{"compound": "silver arsenate", "space_group": "P4̄3n", "system": "-3% biaxial strain in the (001) plane, other dimensions held", "method": "DFT-HSE06", "remark": "doubtful", "theoretical minimum direct band gap [eV]": 1.233, "lab value": "unstrained Ag3AsO4 (P-43n): band gap = 1.6 eV (powder)"}